Simulation summary

hcp Hf / r²SCAN / lowest optical-branch frequency at the BZ center (negative for an imaginary mode) 88.58 cm⁻¹
ZrHf2Nb (Pmm2) / GGA-PBE / V/N 22 Å³/atom
sodium lithium sulfide (Na$_{3}$LiS$_{4}$) (P3m1), (0001) plane strained biaxially by -2% / PBEsol+D3(BJ) / ΔE vs. the undeformed cell 4.374 meV/atom / mean in-plane stress (negative in compression) -1.891 GPa
Br3 Cl1 Cs4 (Cmmm), (001) plane strained biaxially by -0.5% / HSE06@PBE / computed min. direct gap 5.521 eV
gallium tantalum chloride (GaTaCl$_{8}$) (P2) / PET-OMat-S+D3(BJ) (machine-learned potential) / lowest optical-branch frequency at the BZ center (negative for an imaginary mode) 48.71 cm⁻¹
calomel (HgCl), lattice parameters set to HgBr values / PET-OMAD-S+D3(BJ) (machine-learned potential) (remark: without LO-TO splitting) / top zone-centre optical mode 258 cm⁻¹; vs expt.: unstrained HgCl (I4/mmm): highest zone-centre phonon = 270 cm⁻¹ (A1g symmetric Hg-Cl stretch, Raman)
magnesium tin nitride (Mg$_{4}$SnN$_{4}$) (P$\bar{4}$3m) / PET-OMAD-S (machine-learned potential) (remark: without LO-TO splitting) / top zone-centre optical mode 610 cm⁻¹
cadmium zinc sulfide (CdZn$_{4}$S$_{5}$) (R3m) / GGA-PBE / formation energy from the elements -0.8 eV per atom
ice VIII (H2O) (I41/amd), +0.5% biaxial strain in the (001) plane / PBE+D3(BJ) / computed min. direct gap 5.609 eV; vs expt.: unstrained H2O (ice, P63/mmc): optical gap = 7.4 eV (ultraviolet absorption edge)
C1 Si1 (P$\bar{6}$m2), relaxed from P$\bar{6}$m2 / rev-vdW-DF2 / G$_{Hill}$ 61.38 GPa / Hill Young's modulus E$_{H}$ 151.2 GPa / elastic stiffness c11 521.1 GPa / elastic stiffness c12 172.1 GPa / elastic stiffness c13 3.33 GPa; vs expt.: C1 Si1 (alpha, P63mc): shear modulus = 178 GPa (ceramic, 298 K, sintered, >98 wt% C1 Si1, bulk density 3.14-3.18 g/cm3); C1 Si1 (α (mainly 6H), P63mc): Young's modulus = 410 GPa (ceramic, 99.3% dense, sintered with 3700 ppm B, minor graphite)
intermetallic V$_{3}$Mn$_{3}$Sn$_{2}$ (Pm) / SCAN (remark: doubtful) / N(E) within ~0.2 eV of E$_{F}$ 0.697 states/eV per atom / electron spin polarization in an energy window around E$_{F}$ 5.14 % / maximum site-projected spin moment 2.914 Bohr magnetons
Ge1 Mg2 O6 Si1 (Cc), shear strain of +3% between the [100] and [010] directions / GGA-PBEsol / average nearest-neighbor distance ⟨d$_{NN}$⟩ 1.746 angstrom / d$_{min}$(O–first shell) 1.609 angstrom / maximum first-shell bond length around oxygen 1.801 angstrom
magnesium cadmium zinc oxide (Mg$_{3}$CdZn$_{2}$O$_{6}$) (Cm) / GGA-PBEsol (remark: doubtful) / harmonic mean of the directional hole effective masses 0.962 m_e
Ga1 In3 S1 Se3 (P3m1), (0001) plane strained biaxially by -1% / rVV10 (remark: doubtful: the gap is so narrow that the bands may be inverted) / conduction-band effective mass 0.06 m_e
rosiaite-type SrSb$_{2}$O$_{6}$ / HSE06@PBE / computed min. direct gap 4.663 eV
GaAlP2 (R3m) / PET-OMat-S+D3(BJ) (machine-learned potential) / V/N 20 Å³/atom
F6 Mn2 O1 Zn2 (Fd$\bar{3}$m) / r²SCAN / magnetic moment 0.0 μ_B/atom
CsCl-type LiAg (Pm-3m) / MACE-MPA-0 (machine-learned potential) / V/N 16 Å³/atom; vs expt.: volume = 15.90 Å³/atom (diffraction)
Li5Sb (R32) / GGA-PBE / unit-cell parameter a 5.116 angstrom / c lattice constant 14.60 angstrom / mass density 2.355 g/cc / average nearest-neighbor distance ⟨d$_{NN}$⟩ 2.884 angstrom / d$_{min}$(Li–first shell) 2.871 angstrom / maximum first-shell bond length around lithium 3.112 angstrom
S1 Se1 W1, isolated sheet, strained +1.5% along both in-plane axes / MACE-MPA-0 (machine-learned potential) / ΔE vs. the undeformed cell 5.830 meV/atom / average in-plane stress (tensile positive) 1.982 N/m
Ta3Mo5 (Pmmm), +1.5% biaxial strain in the (010) plane / r²SCAN / V/N 17 Å³/atom
BaSrHf₂O₆ (P4/mmm), (001) in-plane biaxial strain of -1.5%, no out-of-plane cell relaxation / GGA-PBEsol (remark: doubtful) / ΔE vs. the undeformed cell 9.564 meV/atom
Ba2 In1 O6 Sb1 (P4/mmm) / GGA-PBEsol (remark: without LO-TO splitting) / top zone-centre optical mode 678 cm⁻¹
Cs2DyCuCl6 (Fm-3m) / GGA-PBEsol / magnetic moment 0.5 μ_B/atom
tantalum niobium vanadium nitride (Ta$_{3}$Nb$_{2}$VN$_{6}$) (Pm), (100) plane strained biaxially by -1% / PET-OMat-S (machine-learned potential) / ΔE vs. the undeformed cell 4.415 meV/atom / mean in-plane stress (negative in compression) -6.758 GPa
TiTa2NbC4 (C2/m), +1% uniaxial strain along [100] / PET-MAD-S 1.6 (machine-learned potential) / ΔE vs. the undeformed cell 1.107 meV/atom / uniaxial stress (tension positive) 3.270 GPa
Sc3Ga2N5 (C2/m) / GGA-PBE / conduction-band effective mass 0.40 m_e
zirconium titanium palladium silicide (Zr$_{2}$TiPdSi$_{4}$) (Pm), uniaxial strain ε = +4.5% along [001] / r²SCAN / unit-cell parameter a 5.254 angstrom / length of lattice vector b 3.668 angstrom / c lattice constant 6.894 angstrom / mass density 5.642 g/cc / average nearest-neighbor distance ⟨d$_{NN}$⟩ 2.559 angstrom / d$_{min}$(Si–first shell) 2.479 angstrom
Ge4 Si3 Sn1 (Amm2) / optB88-vdW / computed band gap E$_{g}$ 0.0 eV
C2 Ge4 Pb1 Si5 (Cm), (001) plane strained biaxially by +1.5% / SCAN / N(E) within ~0.4 eV of E$_{F}$ 0.093 states/eV per atom
Cd1 Mg4 S4 Te1 (R3m), (0001) plane strained biaxially by +2% / PET-OMAD-S+D3(BJ) (machine-learned potential) / ΔE vs. the undeformed cell 4.917 meV/atom / mean in-plane stress (negative in compression) 1.626 GPa
silver indium antimonide (Ag$_{4}$In$_{7}$Sb) (R3m) / SevenNet-0 (machine-learned potential) / formation energy from the elements 0.0 eV per atom